DFT results

WC run on β-Ti3Au finished: volume = 16 Å³/atom; vs measured: volume 16.54 Å³/atom (diffraction)
GGA-PBEsol run on PVO4 (space group #65), ε_biax = +1.2% in the (001) plane finished: net magnetic moment = 0.0 μB/atom
GLLB-SC run on wurtzite ZnTe (space group #186), ε_biax = +2.4% in the (0001) plane finished: calculated band gap = 1.6 eV; vs measured: ZnTe (P63mc): band gap 2.3 eV (nanostructure, micro-photoluminescence of single nanowires at room temperature)
GGA-PBE run on MgZnSe2 (space group #156), uniaxial strain ∥ [1-100]: -0.5% (remark: without LO-TO splitting) finished: highest zone-center phonon frequency = 283 cm-1
GGA-PBEsol run on Fe3GaO6 (space group R3) (remark: doubtful) finished: mean electron effective mass = 2.91 m_e
SevenNet-l3i5 (machine-learned potential) run on AgNbO3 (space group R-3) finished: formation energy = -1.8 eV/atom
GGA-PBEsol run on W2MoCrC4 (space group #25), Pmm2 ordering, 44% unlike pairs finished: density of states within about 0.4 eV of the Fermi level = 0.240 states/eV per atom
GFN1-xTB (tight binding) run on WMoSe4, sheet, +0.8% uniaxial strain along a shortest lattice vector (remark: without LO-TO splitting) finished: highest zone-center phonon frequency = 307 cm-1
GGA-PBEsol run on CeTe (space group #225) finished: lattice constant a = 6.233 Å, density = 7.345 g/cm³, mean distance to the nearest neighbour = 3.116 Å; vs measured: a = 6.36 Å (rocksalt, x-ray diffraction)
MACE-MPA-0+D3(BJ) (machine-learned potential) run on YSc2In2N5 (space group #71), ε_biax = +1.6% in the (001) plane finished: volume = 13 Å³/atom
GGA-PBE run on HgZnGaSb2 (space group #10) finished: density = 7.193 g/cm³, mean distance to the nearest neighbour = 2.893 Å, lattice constant a = 4.532 Å, lattice constant b = 4.235 Å, lattice constant c = 7.266 Å, β of the conventional cell = 106.5 °
r2SCAN meta-GGA run on TaNb3C4 (space group #25), at the lattice parameters of TaNb3N4 finished: density of states within about 0.4 eV of the Fermi level = 0.241 states/eV per atom